Q: What does DFT-PBEsol give for MnSiO3 in R-3?
A: The magnetization M is 0.00 Bohr magnetons per atom.

Q: What does PW91 give for Fe2PtCo in #47?
A: The magnetization M is 1.87 Bohr magnetons per atom.

Q: What does optB88-vdW give for ScMnCo in Imma (remark: not the ground state)?
A: The magnetization M is 0.37 Bohr magnetons per atom.

Task: estimate the DFT-PBE result for PtNi5 in #65 (+2% uniaxial strain along [001], other dimensions held).
Answer: magnetization M 0.61 Bohr magnetons per atom

Task: estimate the revTPSS result for HfTaTi2O8 in #47.
Answer: magnetization M 0.07 Bohr magnetons per atom

As measured, Cu2MnSnS4 (I-42m) has a saturation moment per atom of 0.5875 μB (in a saturating field, 1.4 K, vibrating-sample magnetometry).
Q: What does DFT (LDA) give for stannite Cu2MnSnS4 in I-42m?
A: The magnetization M is 0.60 Bohr magnetons per atom.

Task: estimate the WC result for MnFeCo4Ni2 in #156.
Answer: magnetization M 1.08 Bohr magnetons per atom

Q: What does DFT-PBE give for ordered VW0.5Mo0.5Te4 in #156?
A: The magnetization M is 0.13 Bohr magnetons per atom.

Task: estimate the DFT-r2SCAN result for KLaCrO4 in Cmme.
Answer: magnetization M 0.00 Bohr magnetons per atom

Task: estimate the DFT-PBE result for Fe2SeTe in P-6m2 (+3% uniaxial strain along [1-100]).
Answer: magnetization M 0.88 Bohr magnetons per atom

Q: What does DFT-PBEsol give for CoCu in #194 (+1% biaxial strain in the (0001) plane)?
A: The magnetization M is 0.77 Bohr magnetons per atom.

Q: What does DFT (LDA) give for La2Mn2O3Se2 in I4/mmm (-1% uniaxial strain along [100])?
A: The magnetization M is 0.00 Bohr magnetons per atom.